DFT results

SnHfSiO6 [P222_1, No. 17] (ordered, space group P2221, 100% unlike pairs) was studied in revPBE, where its total energy with respect to the P2-ordered phase equals 2.519 meV/atom. Within r2SCAN meta-GGA, cubic strontium titanate is found to have a νH of 0.234, a longitudinal acoustic velocity (polycrystalline average) of 8.304 km s⁻¹, a speed of sound (shear waves, polycrystal) of 4.896 km s⁻¹ and a Debye characteristic temperature from elastic data of 705.8 K. In the lab, SrTiO3 (Pm-3m) shows a Poisson's ratio of 0.232 (bulk), a longitudinal speed of sound of 8.029 km/s (perovskite, cubic, 298 K, Hill average of single-crystal constants, ultrasonic pulse), a transverse speed of sound of 4.77 km/s (perovskite, isotropic aggregate value) and a Debye temperature of 490 K. Ta2Cr3CN4 [P3m1] was studied in r2SCAN meta-GGA, where its electronic DOS in a window of about ±0.2 eV centered on the Fermi energy equals 0.472 states/eV per atom, its spin polarisation near the Fermi level equals 67.07 % and its maximum local spin moment equals 0.967 μB. Within DFT (PBEsol), Nb4CN3 [Cmmm, No. 65] is found to have a volume per atom of 10.6 A^3/atom. Within revTPSS, L12 Ni3Ge [Pm-3m] is found to have a Fermi velocity averaged over the Fermi surface of 1.665 10⁵ m/s. TiNb5N6 [Cmmm] was studied in SCAN, where its volume per atom equals 10.8 A^3/atom. Li2Pt4BiAsO8 [P4mm] was studied in r2SCAN meta-GGA, where its average electron effective mass equals 0.43 mₑ. ordered ZnTe0.25Se0.75 [P-43m, No. 215] (pressurized to 8 GPa) was studied in DFT (PBE) (remark: doubtful), where its relative permittivity εr (electronic contribution, averaged over directions) equals 7.638 and its n∞ (orientational average) equals 2.764. baddeleyite-type NbNO (ε_biax = -1.5% in the (001) plane) was studied in DFT (PBE), where its average electron effective mass equals 0.83 mₑ. Within DFT (PBEsol), Ni3Cd2Ga [P4/mmm] is found to have an E_form of -0.16 eV atom⁻¹. CoF2 [P42/mnm] was studied in rSCAN, where its maximum local spin moment equals 2.601 μB. In experiments on it, the ordered moment is 2.57 μB (for Co, at a low temperature). 1T-tin diselenide was studied in rev-vdW-DF2, where its isotropic shear modulus μ (Hill approximation) equals 17.53 GPa, its E_Hill equals 44.51 GPa, its elastic stiffness constant C11 equals 95.34 GPa, its elastic stiffness constant C12 equals 26.42 GPa and its elastic stiffness constant C13 equals 18.56 GPa. Within PBE+D3(BJ), Ta2WS6 [Cm, No. 8] (ε_biax = +0.75% in the (001) plane) is found to have a longest W bond length in the first coordination shell of 2.426 Å and a lattice strain perpendicular to the (001) planes of -0.199 %. Within PET-MAD-S 1.6+D3(BJ) (machine-learned potential), ordered Cd0.8Hg0.2S [Imm2, No. 44] is found to have a B0 of 61 GPa. Within rev-vdW-DF2, CoPS3 [C2/m] is found to have a density of 3.567 g/cm³, an avg. NN distance rNN of 2.159 Å, a lattice parameter along the a axis of 5.791 Å, a cell parameter along the b axis of 9.997 Å, a lattice constant c of 6.281 Å and a conventional-cell β of 107.6 deg. When it is measured, a = 5.901 Å (on the paper's own axes). Ti6BSn2 [P-62m, No. 189] was studied in PET-OMat-S (machine-learned potential), where its volume per atom equals 17.0 A^3/atom. Within DFT-LDA, Ni2CuSn [F-43m, No. 216] (pressurized to 4 GPa) is found to have a calculated E_gap of 0.00 eV. Within DFT (PBEsol), bcc Fe [Im-3m] is found to have a volume per atom of 10.8 A^3/atom. Experimentally, it has a volume of 11.73 Å³/atom (diffraction). AgFeGa4Se8 [C2, No. 5] was studied in DFT (PBE), where its volume per atom equals 25.2 A^3/atom. Within DFT-LDA, ordered Ge1.5Si1.5N4 [R3, No. 146] (remark: doubtful) is found to have a direction-averaged hole mass mh (harmonic mean) of 1.504 mₑ. Ba2TiVS6 [P-3m1] (+1.5% biaxial strain in the (11-20) plane, other dimensions held) was studied in DFT-LDA, where its ΔE vs. the undeformed cell equals 4.198 meV/atom and its direction-averaged in-plane stress σip (positive for tension) equals 2.155 GPa. NaMnSb [P4/nmm, No. 129] (uniaxial [110] strain of +2%) was studied in DFT (PBEsol), where its volume per atom equals 23.2 A^3/atom. Within r2SCAN meta-GGA, silica [I4_1/amd, No. 141] is found to have a calculated direct band gap of 7.958 eV. In experiments on SiO2 (P42/mnm), the optical gap is 8.75 eV (single crystal, 290 K, optical absorption threshold). Zn2As3I [C2/c] (-0.75% uniaxial strain along [010]) was studied in DFT (PBE), where its ΔE vs. the undeformed cell equals 0.310 meV/atom and its σ (uniaxial, tension positive) equals -0.470 GPa. Within DFT (PBEsol), a 2D sheet of Sb2Se2Te (+1.6% in-plane biaxial strain) (remark: doubtful) is found to have an electron affinity (EA) of 4.98 eV. Al6N5P [Cm, No. 8] (ε_biax = -2% in the (001) plane) was studied in MACE-MPA-0 (machine-learned potential), where its volume per atom equals 11.8 A^3/atom. Within DFT (PBEsol), fluorite iridium oxide is found to have a volume per atom of 9.8 A^3/atom. In the lab, IrO2 (P42/mnm) shows a volume of 10.68 Å³/atom (diffraction). ordered HfNbSi1.5Ge0.5 [Pm, No. 6] was studied in DFT (PBEsol), where its density equals 9.006 g/cm³, its avg. NN distance rNN equals 2.529 Å, its lattice parameter along the a axis equals 5.126 Å, its cell parameter along the b axis equals 3.718 Å, its lattice constant c equals 7.228 Å and its conventional-cell β equals 110.5 deg. LiTlCl3 [Fm-3m] was studied in MACE-MPA-0 (machine-learned potential), where its volume per atom equals 33.9 A^3/atom. h-boron nitride [P6_3/mmc, No. 194] (uniaxial [1-100] strain of +3.6%) was studied in r²SCAN+rVV10, where its ΔE vs. the undeformed cell equals 29.54 meV/atom and its σ (uniaxial, tension positive) equals 29.64 GPa. Within DFT (PBEsol), ordered MgSn0.25Ge0.25Si0.5N2 [P1, No. 1] (+2% [001] uniaxial strain, lateral dimensions fixed) is found to have a calculated E_gap of 2.52 eV. Within DFT (PBEsol), TaNbV2N4 [Pmm2] (+3% biaxial strain in the (001) plane, other dimensions held) (remark: doubtful) is found to have an electronic DOS in a window of about ±0.2 eV centered on the Fermi energy of 0.107 states/eV per atom.